[HSE06+D3(BJ)] C20H10N4Se2 in P-1, no. 2: calculated VBM–CBM gap = 0.00 eV
[WC] Ag3Pd3Sn2 in R3m, no. 160, under +4.5% shear between [0001] and [1-100]: N(E) within ~0.2 eV of E_F = 0.328 states/eV per atom, strain energy E_s = 3.067 meV per atom, tangential stress = 1.275 GPa
[r2SCAN] Ta2W3N5 in Amm2, no. 38, ε_biax = +2% in the (001) plane, all other strains zero: mean NN distance = 2.227 Å, minimum distance from N to its nearest neighbors = 2.202 Å, maximum first-shell N–neighbour separation r_max = 2.261 Å
[MACE-MPA-0 (machine-learned potential)] MnPd3Zn4 in P4/mmm, no. 123, biaxially strained by -2% in the (001) plane: average volume per atom = 14.3 Å3/atom
[HSE06] Hf2Ti2BiSb in I4mm: calculated VBM–CBM gap = 0.00 eV
[PBEsol] V2Mn2C3 in C2/m: average volume per atom = 9.5 Å3/atom
[HSE06] litharge (PbO): calculated E_g (direct) = 3.292 eV; vs lab value: smallest direct gap = 2.84 eV (300 K, optical absorption)
[optB86b-vdW] Sr2PtAg in R3m, no. 160: N(E) within ~0.2 eV of E_F = 0.652 states/eV per atom
[HSE03] Co3Pd2Ge3 in P3m1, no. 156, in the Co3Pd2Ni3 lattice: N(E) within ~0.2 eV of E_F = 0.299 states/eV per atom, spin polarization ratio near the Fermi energy = -14.55 %, largest local spin magnetic moment μ_spin = 1.824 Bohr magnetons
[PBEsol] LaBiCu2O4 in P-3m1, no. 164: θ_D^el = 240.8 K
[r2SCAN] rutile MgF2 in P42/mnm, -2% biaxial strain in the (001) plane: lowest optical phonon frequency at Γ (imaginary shown as negative) = 61.01 cm^-1
[r2SCAN] Ti2Al3Co3 in R-3m, on the lattice of Ti2Al3Pt3: shear modulus (VRH average) = 56.73 GPa, aggregate Young's modulus Y (VRH) = 132.8 GPa, elastic stiffness constant C11 = 173.0 GPa, elastic stiffness constant C12 = 30.37 GPa, elastic stiffness constant C13 = 27.90 GPa, elastic stiffness constant C33 = 102.8 GPa
[EAM (force field)] CoNiPd2 in P-6m2: compression modulus = 164 GPa
[r2SCAN] Y5Nb2O12 in C2/m, +1% biaxial strain in the (001) plane: N(E) within ~0.4 eV of E_F = 0.085 states/eV per atom, strain energy E_s = 2.269 meV per atom, mean in-plane stress σ_∥ (positive = tensile) = 2.921 GPa
[PBEsol+D3(BJ)] antifluorite Mg2Si, uniaxially strained by +0.8% along [111]: average volume per atom = 20.8 Å3/atom; vs lab value: unstrained Mg2Si (Fm-3m): volume = 21.34 Å³/atom (diffraction)
[HSE06] RuGaH6 in R-3 (remark: doubtful: it relaxed to a cell whose proportions differ from the given one's by over 8%): shear modulus (VRH average) = 30.58 GPa, aggregate Young's modulus Y (VRH) = 70.66 GPa, elastic stiffness constant C11 = 72.43 GPa, elastic stiffness constant C12 = -1.66 GPa, elastic stiffness constant C13 = 21.21 GPa, elastic stiffness constant C33 = 91.78 GPa
[PET-OMat-S (machine-learned potential)] In2AlSbAs2 in Imm2, no. 44 (remark: without LO-TO splitting): highest optical phonon frequency at Γ = 316 cm^-1
[r2SCAN+D4] InSeBr in P63mc, no. 186: average volume per atom = 28.7 Å3/atom
[HSE06] Hf3AlAs in Cmcm: calculated VBM–CBM gap = 0.00 eV
[r2SCAN+SOC] vacancy-ordered double perovskite Cs2SnBr6: average volume per atom = 36.8 Å3/atom
[HISS] SnF4 in C2/c: calculated VBM–CBM gap = 6.68 eV
[PBEsol] LiLa2O3H in Immm, +1.5% shear strain between [100] and [010]: orientationally averaged effective hole mass (harmonic average) = 0.903 m0, strain energy E_s = 0.546 meV per atom, tangential stress = 0.976 GPa
[PBEsol] CsHgNO3Cl2 in P63/mmc, no. 194, biaxially strained by +0.5% in the (10-10) plane: calculated E_g (direct) = 2.896 eV; vs lab value: unstrained CsHgNO3Cl2 (P63/mmc): band gap = 3.1 eV
[BEEF-vdW] GaAlSe3 in Cmc21, no. 36 (remark: doubtful: it relaxed to a cell whose proportions differ from the given one's by over 8%): average volume per atom = 26.2 Å3/atom
[r2SCAN+D3(BJ)] C6H12N2PdS4 in P-1, at 3 GPa: orientationally averaged effective hole mass (harmonic average) = 2.110 m0
[PBEsol] HfTiSi2C4 in P3m1, no. 156: orientationally averaged effective hole mass (harmonic average) = 1.222 m0, median energy of optical transitions = 3.406 eV
[HSE12] LiNbIrTl in F-43m, no. 216: calculated VBM–CBM gap = 1.61 eV
[r2SCAN+rVV10] SnS in P21/m: lattice parameter a = 4.243 Å, unit-cell edge length b = 4.017 Å, cell length c = 5.981 Å, D_calc = 5.170 g/cm^3, mean NN distance = 2.623 Å, β angle of the conventional unit cell = 108.2 deg; vs lab value: SnS (orthorhombic, Pnma): density = 5.22 g/cm³ (298 K)
[r2SCAN] Ag7Pb3 in C2/m, no. 12, under 5 GPa pressure: N(E) within ~0.2 eV of E_F = 0.289 states/eV per atom
[PBEsol] Zr2FeIn in P4/mmm, no. 123: reflectance (589 nm) = 58.52 %, refractive index at a wavelength of 589 nm = 3.746, extinction coefficient κ (λ = 589 nm) = 3.688, refractive index at a wavelength of 193 nm = 1.021, extinction coefficient κ (λ = 193 nm) = 2.458
[SevenNet-l3i5 (machine-learned potential)] Mg2ZnO3 in P-3m1: ΔE_f = -2.24 eV per atom
[HSEsol] HfPtS3Te in P3m1, no. 156: calculated VBM–CBM gap = 0.80 eV